First-principles data

Task: estimate the PET-MAD-S 1.6+D3(BJ) (machine-learned potential) result for N4WY2 in Fddd, orthorhombic.
Answer: shear modulus (Hill average) 59.23 GPa, Young's modulus (Hill average) 156.6 GPa, Poisson's ratio (Hill average) 0.322, longitudinal speed of sound in a polycrystal 5.798 km/s, transverse speed of sound in a polycrystal 2.973 km/s and elastic Debye temperature 403.9 K

Q: What does DFT (PBEsol) give for InLuO8W2 in P-3m1, trigonal (remark: doubtful)?
A: The mean electron effective mass is 1.24 m_e.

Q: What does DFT (PBEsol) give for Ta3NbW2 in P4/mmm?
A: The volume is 17 Å³/atom.

Task: estimate the r2SCAN+rVV10 result for HfSn2Te6 in C2/m, monoclinic (using the Sn2TiTe6 cell parameters) (remark: without LO-TO splitting).
Answer: highest zone-center phonon frequency 179 cm-1

Q: What does DFT (PBEsol) give for Fe2IrRuSn4Sr2 in C222, orthorhombic (remark: without LO-TO splitting)?
A: The highest zone-center phonon frequency is 232 cm-1.

Q: What does vdW-DF give for Al2CuPt in Cmmm, orthorhombic (remark: doubtful)?
A: The mean Fermi velocity is 10.74 10⁵ m/s.

Task: estimate the HISS result for CuO4Sc2 in P4/ncc, tetragonal (remark: not the ground state).
Answer: largest spin moment on one atom 0.701 μB

Q: What does HSE06 hybrid DFT give for BaO3Zr in Cmmm, orthorhombic?
A: The volume is 15 Å³/atom.
As measured, BaO3Zr (Pm-3m) has a volume of 14.73 Å³/atom (diffraction).

Task: estimate the r2SCAN meta-GGA result for SiTi2 in Immm, orthorhombic.
Answer: phonon-limited resistivity at 300 K 36 μΩ cm

Q: What does MS1 give for La2AgIn3 in P3m1 (at 1.5 GPa) (remark: doubtful: the cell isn't fully relaxed)?
A: The density of states within about 0.2 eV of the Fermi level is 0.179 states/eV per atom.

Task: estimate the rVV10 result for Br4O4Sc3V in Fmm2, orthorhombic.
Answer: formation energy -2.7 eV/atom

Q: What does DFT (PBEsol) give for Ca4SnTe5 in I4/mmm, tetragonal?
A: The volume is 31 Å³/atom.